Calculated properties

At the r²SCAN level, orthorhombic Zr₃Rh₂PdZnIn₂ (No. 38) shows a volume of 18.4 Å³ per atom.
According to r²SCAN, Y2Nb2C3 (C2/m) has a plasma frequency of 3.14 eV, a rms Fermi velocity of 3.81 ×10⁵ m/s, a resistivity times mean free path of 20.5 ×10⁻¹⁶ Ω m², a lowest plasma frequency of 2.05 eV, a highest plasma frequency of 4.27 eV and a resistivity times mean free path along best axis of 11.1 ×10⁻¹⁶ Ω m².
At the HSE06 level, CuFeBr2Cl2 (C2) shows a calculated least direct gap of 2.11 eV.
At the r2SCAN+rVV10 level, monoclinic CsRbVSe₃ (No. 12) shows an energy above hull of 9 meV/atom, a cohesive energy of 3.71 eV/atom and a density of 4.04 g/cm³.
At the r²SCAN level, GaNbF6 (P312) shows a volume of 17.7 Å³ per atom.
According to r2SCAN + SOC, KNaSnS3 (Cmcm) has a valence spin splitting of 0.00 meV, a valence spin splitting coefficient α of 0.00 eV Å, a conduction spin splitting of 0.00 meV and a conduction spin splitting coefficient α of 0.00 eV Å.
According to r2SCAN+rVV10 shifted to the HSE06 gap, trigonal KAgAl₂Br₈ (No. 147) has a refractive index at long wavelengths of 1.81, an electronic permittivity of 3.26, a refractive index at 589 nm of 1.84, a birefringence at long wavelengths of 0.004, a birefringence at 589 nm of 0.004 and a Abbe number of 34.
According to r²SCAN, orthorhombic Ca₂Fe₅B₄ (No. 69) has a quadrupole coupling size (B) of 0.722 MHz and a highest NQR line (B) of 0.361 MHz.
When CdAs2 (I4122) is measured, the band gap is 0.99 eV (300 K, optical absorption). According to HSE06, CdAs2 (P21/c) has a calculated least direct gap of 0.64 eV, a calculated band gap with spin-orbit coupling of 0.62 eV and a calculated least direct gap with spin-orbit coupling of 0.62 eV.
According to r²SCAN, La2PtZn5 (Cmcm) has a reflectance (450 nm) of 52 %, a reflectance (550 nm) of 61 %, a reflectance (633 nm) of 65 % and a reflectance (650 nm) of 66 %.
At the HSE06 level, triclinic C₁₂H₂₄Cl₄CuN₆O₈S₂ (No. 2) shows a sizes of the largest moments within atomic spheres (Cu) of 0.72 μB.
According to r²SCAN, orthorhombic Ag₂AlS₃ (No. 44) has a volume of 21.7 Å³ per atom.
According to r²SCAN, monoclinic K₅TlF₆ (No. 12) has an energy above hull of 9 meV/atom, a cohesive energy of 3.71 eV/atom, a density of 3.69 g/cm³ and a formation energy with spin-orbit coupling of -2.730 eV/atom.
At the r2SCAN+rVV10 level, monoclinic K₂UPuS₄ (No. 10) shows a site moments (U) of 2.47 μB and a site moments (Pu) of 4.85 μB.
According to r²SCAN, Tl3CuCd2F9 (C2/m) has a site moments (Cu) of 0.78 μB.
At the r2SCAN shifted to the HSE06 gap + SOC level, orthorhombic PbReO₄Cl (No. 31) shows a refractive index at long wavelengths of 2.15, an electronic permittivity of 4.60, a refractive index at 589 nm of 2.22, a birefringence at long wavelengths of 0.039, a birefringence at 589 nm of 0.052 and a Abbe number of 21.
At the r²SCAN level, tetragonal Ti₂Co₂Ag (No. 127) shows an absorption of a small sphere in water (400 to 700 nm) of 10 μm²/μm³ and an absorption of a small sphere in water (700 to 1350 nm) of 4.7 μm²/μm³.
According to r2SCAN+rVV10, monoclinic C₄H₄Li₂O₆ (No. 9) has an elastic constant (C46) of 2.1 GPa.
According to r²SCAN, tetragonal Fe₈Si (No. 139) has a site moments (Si) of -0.13 μB.
At the r2SCAN+rVV10 level, orthorhombic Ca₃Sb₄ (No. 43) shows a mean Bader basin volume (Ca) of 15.0 Å³ and a mean Bader basin volume (Sb) of 40.6 Å³.
At the r²SCAN level, CoGaSn2Te (P4/mmm) shows a resistivity times mean free path along worst axis of 93.2 ×10⁻¹⁶ Ω m².
According to r²SCAN, orthorhombic CaIrGa₂Al₂ (No. 51) has an interband ε2 (0.5 eV) of 27, an interband ε2 (0.75 eV) of 16, an interband ε2 (1 eV) of 14, an interband ε2 (1.25 eV) of 14, an interband ε2 (1.5 eV) of 15 and an interband ε2 (2 eV) of 29.
At the r²SCAN level, HfZrPd2 (Pmc21) shows a width of hyperbolic range of 0.00 eV and a mean interband ε2 from 800 to 2500 nm of 38.
At the r²SCAN level, cubic ScHfPtCu (No. 216) shows a states at the Fermi level of 0.65 per eV per atom.
At the r²SCAN level, cubic Ca₃Pt₄Al₄ (No. 217) shows a states at the Fermi level per eV per atom of its element (Ca 3d) of 0.27, a states at the Fermi level per eV per atom of its element (Pt 5d) of 0.20 and a states at the Fermi level per eV per atom of its element (Al 3p) of 0.64.
According to r2SCAN+rVV10, tetragonal K₂SeCl₄ (No. 139) has an electrons per atom (filled shells, K 3p) of 6.0, a band centre from the valence band top (filled shells, K 3p) of -12.51 eV, an electrons per atom (filled shells, Se 4p) of 3.7, an electrons per atom (filled shells, Cl 3p) of 5.5 and a band centre from the valence band top (filled shells, Cl 3p) of -2.54 eV.
At the r²SCAN level, BiCd2O2(AsO4) (Cmc21) shows an electrons per atom (filled shells, As 4s) of 0.5, a band centre from the valence band top (filled shells, As 4s) of -8.70 eV, an electrons per atom (filled shells, As 4p) of 1.2, a band centre from the valence band top (filled shells, As 4p) of -4.87 eV, an electrons per atom (filled shells, O 2p) of 5.1 and a band centre from the valence band top (filled shells, O 2p) of -2.57 eV.
At the r²SCAN level, Ta3Mo (P4/nmm) shows a mean interband ε2 from 800 to 2500 nm of 26.
According to r²SCAN, A15 Mo₃Al (No. 223) has an interband ε2 (0.5 eV) of 44, an interband ε2 (0.75 eV) of 71, an interband ε2 (1 eV) of 61, an interband ε2 (1.25 eV) of 50, an interband ε2 (1.5 eV) of 36 and an interband ε2 (2 eV) of 31.
According to r2SCAN + SOC, tetragonal ZnAu₂I₄ (No. 121) has a valence spin splitting of 21 meV, a valence spin splitting coefficient α of 0.54 eV Å, a conduction spin splitting of 0.00 meV and a conduction spin splitting coefficient α of 0.06 eV Å.
At the r2SCAN+rVV10 level, monoclinic CaIrBr₆ (No. 12) shows a site moments (Ir) of 0.52 μB.
At the r2SCAN+rVV10 shifted to the HSE06 gap level, RbLiPaSe3 (Cmcm) shows a refractive index at long wavelengths of 2.18, an electronic permittivity of 4.74, a refractive index at 589 nm of 2.27, a birefringence at long wavelengths of 0.172, a birefringence at 589 nm of 0.210 and an onset of direct absorption at 1 per μm of 2.64 eV.